formula & symmetry & system & theory & remark & result & experiment \\
\hline
La2NiZrO6 & R-3 & - & PBEsol & not the ground state & largest spin moment on one atom 1.556 μB & - \\
iron oxychloride & P2/c, #13 & - & HSE06 & - & calculated band gap 3.00 eV & FeOCl (Pmmn): band gap 1.9 eV \\
Ni$_2$Cu$_7$Sn$_3$ & P3m1, #156 & - & OFR2 & - & density of states within about 0.4 eV of the Fermi level 0.324 states/eV per atom & - \\
CrNiPd$_6$ & P4/mmm, #123 & - & MACE-MPA-0 (machine-learned potential) & not the ground state & shear modulus (Hill average) 64.74 GPa; Young's modulus (Hill average) 170.5 GPa; elastic constant C11 261.5 GPa; elastic constant C12 75.99 GPa; elastic constant C13 129.8 GPa; elastic constant C33 203.3 GPa & - \\
carbon dioxide & Pbcn, #60 & under 4 GPa & rVV10 & without LO-TO splitting & highest zone-center phonon frequency 2327 cm⁻¹ & CO2 (alpha-CO2 (cubic), Pa-3): highest zone-centre phonon 2344 cm⁻¹ (film, 65 K, infrared transmission spectroscopy) \\
PdCuSn & P4/nmm & - & MACE-MPA-0 (machine-learned potential) & without LO-TO splitting & highest zone-center phonon frequency 172 cm⁻¹ & - \\
YRuPO & P4/nmm, #129 & +1% biaxial strain parallel to (001) & vdW-DF2 & - & density of states within about 0.2 eV of the Fermi level 0.301 states/eV per atom & - \\
Hf$_3$TaS$_2$Se$_4$Te$_2$ & P3m1, #156 & - & vdW-DF2 & - & density of states within about 0.4 eV of the Fermi level 0.474 states/eV per atom & - \\
SiGe$_2$ & C222$_1$, #20 & - & GFN1-xTB (tight binding) & - & shear modulus (Hill average) 38.38 GPa; Young's modulus (Hill average) 94.76 GPa; Poisson's ratio (Hill average) 0.234; Vickers hardness (empirical estimate) 5.795 GPa; longitudinal speed of sound in a polycrystal 4.993 km/s; transverse speed of sound in a polycrystal 2.941 km/s & - \\
MgAl$_2$Se$_4$ & P$\bar{4}$2m, #111 & P222 ordered phase & LDA & doubtful: it includes the strain energy of another functional's geometry & energy relative to the P-42m order 0.044 meV/atom & - \\
Nb$_2$VAu$_2$ & I4/mmm, #139 & - & r²SCAN+SOC & - & volume 16.7 Å³ per atom & - \\
MnPtAu$_2$ & P4/mmm, #123 & - & LDA & not the ground state & lowest optical phonon at the zone centre (negative if imaginary) 97.59 cm⁻¹ & - \\
La$_4$Ge$_2$SSe & Imma, #74 & Imma configuration, 46% heteroatomic pairs & HSE06 & doubtful: it includes the strain energy of another functional's geometry & energy relative to the P2/m order -0.096 meV/atom & - \\
ordered Si$_{0.5}$Ge$_{0.5}$ & P$\bar{4}$m2, #115 & +0.5% biaxial strain parallel to (100) & B3LYP & - & calculated band gap 1.64 eV & Si0.5Ge0.5 (alloy, amorphous): optical gap 1.43 eV (film, hydrogenated a-Si,Ge:H, about 50 at.% Ge, magnetron sputtered, Tauc plot) \\
TaCu$_3$Al$_2$ & P6$_3$/mmc, #194 & - & SevenNet-0 (machine-learned potential) & - & volume 13.9 Å³ per atom & - \\
C$_5$H$_4$N$_2$Se$_2$ & P2$_1$/m, #11 & under 1.5 GPa & r²SCAN+D3(BJ) & - & lattice constant a 6.546 Å; lattice constant b 5.530 Å; lattice constant c 8.141 Å; density 2.900 g/cm³; mean distance to the nearest neighbour 1.257 Å; shortest distance from Se to its first shell of neighbours 1.842 Å & - \\